Computed values

Calculations on the (001) surface of CrW (Imma) (film 4.3 angstroms in thickness) with GGA-PBEsol yield a theoretical band-gap energy of 0.00 eV. Calculations on NiZr (I4/mmm) with GGA-PBEsol yield a theoretical band-gap energy of 0.00 eV. In experiments on NiZr (CrB type, Cmcm), the band gap is 0 eV (a metal, no gap). With r²SCAN, we obtain for the (10-11) surface of GaO<sub>3</sub>Si (P-31m) (film 10.1 angstroms in thickness) a theoretical band-gap energy of 3.77 eV. With B3PW91, we obtain for Pt8SeS7 (P1) a theoretical band-gap energy of 1.49 eV. With HSE, we obtain for Cu<sub>2</sub>O<sub>5</sub>Y<sub>2</sub> (C2/m) a theoretical band-gap energy of 0.00 eV. With PBEsol+D3(BJ), we obtain for the (100) surface of Al<sub>4</sub>AsGaP<sub>4</sub> (Imm2) (film 7.8 angstroms in thickness) a theoretical band-gap energy of 1.30 eV. With MS1, we obtain for Hf<sub>3</sub>MoS<sub>4</sub>Se<sub>2</sub>Te<sub>2</sub> (Cm) a theoretical band-gap energy of 0.00 eV. Calculations on the (001) surface of Au<sub>8</sub>Sn (I4/mmm) (film 8.2 angstroms in thickness) with HSE yield a theoretical band-gap energy of 0.00 eV. Calculations on the (100) surface of IrNiO<sub>6</sub>Sr<sub>2</sub> (I4/m) (film 10.9 angstroms in thickness) with HSE yield a theoretical band-gap energy of 0.69 eV. Calculations on MnBiO4 (I41/amd) with HISS yield a theoretical band-gap energy of 1.25 eV. Calculations on the (11-20) surface of BaAgZn2 (R3m) (9.0 Å film) with HSE yield a theoretical band-gap energy of 0.00 eV. With HSE, we obtain for the (110) surface of AlGaInP<sub>3</sub> (Cmc2<sub>1</sub>) (film 3.9 angstroms in thickness) a theoretical band-gap energy of 3.03 eV. Calculations on Pt2NiCu3 (C2/m) with DFT-LDA yield a theoretical band-gap energy of 0.00 eV. With LDA (VWN), we obtain for the (11-20) surface of Ba<sub>2</sub>BiI (R-3m) (film 12.6 angstroms in thickness) a theoretical band-gap energy of 0.56 eV. Calculations on the (11-20) surface of VTa2NbC4 (R3m) (6.2 Å film) with HSE yield a theoretical band-gap energy of 0.00 eV. Calculations on the (100) surface of MgNiSn<sub>2</sub> (Cmmm) (film 11.5 angstroms in thickness) with HSE yield a theoretical band-gap energy of 0.00 eV. With HSE, we obtain for IrGe4 (Ccce) a theoretical band-gap energy of 0.00 eV. With HSE, we obtain for Cr<sub>4</sub>Hf<sub>3</sub>Ta<sub>4</sub>Ti (P2/m) a theoretical band-gap energy of 0.00 eV. Calculations on the (110) surface of Al<sub>5</sub>Co<sub>4</sub>Pt (P4/mmm) (film 4.0 angstroms in thickness) with GGA-PBEsol yield a theoretical band-gap energy of 0.00 eV. Calculations on a (110) film of AuAg6Zn2 (about 11 Å thick (on the ordered crystal's own axes), with In for the outermost Ag) with HISS yield a theoretical band-gap energy of 0.00 eV. Calculations on the (001) surface of orthorhombic antiperovskite Ba<sub>3</sub>GeO (film 7.4 angstroms in thickness) with r²SCAN yield a theoretical band-gap energy of 0.27 eV. Experimentally, bulk Ba3GeO (orthorhombic inverse perovskite, Pnma) has a band gap of 0.58 eV (ceramic, 300 K, diffuse reflectance). With PBEsol+D3, we obtain for In<sub>2</sub>S<sub>5</sub>Zn<sub>2</sub> (R3m) a theoretical band-gap energy of 0.19 eV. Measurements on it find a band gap of 2.65 eV (IIIa, 77 K, direct, E perpendicular to c, reflection). Calculations on the (11-20) surface of C<sub>2</sub>Nb<sub>2</sub>Ta (R-3m) (film 4.7 angstroms in thickness) with GGA-PBEsol yield a theoretical band-gap energy of 0.00 eV. Calculations on BaP<sub>4</sub>Pd<sub>2</sub> (I4/mmm) with r2SCAN-L yield a theoretical band-gap energy of 0.00 eV. Calculations on a slab model of the (100) surface of ClNiO<sub>3</sub>Sr<sub>2</sub> (roughly 8 angstroms thick) with HSE (remark: doubtful) yield a theoretical band-gap energy of 1.17 eV. Calculations on Co<sub>3</sub>Nb<sub>2</sub>Zn<sub>2</sub> (R-3m) with r²SCAN yield a theoretical band-gap energy of 0.00 eV. With HISS, we obtain for a 2D form of HIOPb (C2/m) (1L) a theoretical band-gap energy of 3.69 eV. With HSE, we obtain for the (101) surface of AuIr<sub>2</sub>Si<sub>2</sub> (I4/mmm) (film 6.9 angstroms in thickness) a theoretical band-gap energy of 0.00 eV. Calculations on Ga<sub>3</sub>In<sub>5</sub>Se<sub>6</sub>Te<sub>2</sub> (Cm) with HSE12s+SOC yield a theoretical band-gap energy of 1.24 eV. With vdW-DF-cx, we obtain for Mn2Fe (C2/c) a theoretical band-gap energy of 0.00 eV. With HSE, we obtain for the (10-10) surface of AuNiSn<sub>6</sub> (R-3) (film 3.7 angstroms in thickness) a theoretical band-gap energy of 0.00 eV. With CAM-B3LYP, we obtain for AgInMgS<sub>2</sub>Se (Cm) a theoretical band-gap energy of 4.34 eV.